Computed values

Within r²SCAN, NiSbTe (P2₁3) is found to have a cell volume per atom of 21 A^3/atom. Within r²SCAN, TiNbPt₆ (P4/mmm) (spin-paired calculation) is found to have a volumetric mass density of 17.69 g/cm3, a cohesive energy (E_coh) of 6.45 eV per atom and a density of states at the Fermi energy of 0.498 per eV per atom. LaHfTa₅Mo₃(001) (P4/nmm) was studied in r²SCAN, where its WF equals 3.0 eV. Within GGA-PBE, ThNi₂Si₂(103) (I4/mmm) (spin-paired calculation) is found to have a WF of 3.9 eV. Within r²SCAN, CaRu₂B₂(101) (Fddd) is found to have a specific surface energy of 1.5 J m-2. Experimentally, TiO2 (P42/mnm) has a band gap of 3.02 eV (rutile, indirect). rutile titanium(IV) oxide (P4₂/mnm) was studied in HSE, where its calculated bandgap energy equals 3.4 eV. SnS:Na,Cl ([Na] = 10^18.8 cm⁻³, [Cl] = 10^18.8 cm⁻³) grown at 375 °C with anion share 1 was studied in VASP (PBEsol with hybrid band edges) (remark: in holes, at the solubility limit), where its log10 of the doping limit in cm⁻³ equals 18.61. Within GGA-PBE, the (110) surface of ThPb3 (Pm-3m) is found to have a WF of 3.5 eV. Cd solute in Ag under +0.4 GPa at T = 550 °C was studied in PBEsol energies in the five-frequency model (remark: positive pressure is hydrostatic tension), where its activation energy E_a of the impurity diffusion coefficient equals 1.65 eV. Ba2CaCrO6 (Fm-3m) was studied in r²SCAN, where its heat of formation equals -2.6 eV per atom. Within r2SCAN+U, NaNi₃O₆ (C2/m) is found to have a volumetric mass density of 4.27 g/cm3. In the lab, GaAsO4 (P3121) shows a volume of 13.63 Å³/atom (293 K, diffraction). GaAsO4 (I-4) was studied in r2SCAN+rVV10, where its cell volume per atom equals 16 A^3/atom. Within r2SCAN+rVV10, Cs₃HF₂ (I4/mmm) is found to have a magnetization M of 0.0 μ_B/atom. AlB2-type YB2 (P6/mmm) was studied in GGA-PBE, where its heat of formation equals -0.6 eV per atom. In the lab, Ba4Ta2O9 (P63/m) shows a volume of 17.83 Å³/atom (diffraction). Ba₄Ta₂O₉ (P-6) was studied in r²SCAN, where its cell volume per atom equals 18 A^3/atom. Experiment gives PbI2 (P-3m1) a density of 6.2 g/cm³ (hexagonal, layered). 2H-PbI2 (P-3m1) was studied in rev-vdW-DF2, where its volumetric mass density equals 6.01 g/cm3 and its decomposition energy ΔE_d (compound minus competing phases) equals -634 meV atom⁻¹.